CuSnF6 [P-1] by PBEsol -> mean atomic volume 14 Å³/atom [lab value: volume 13.44 Å³/atom (diffraction)]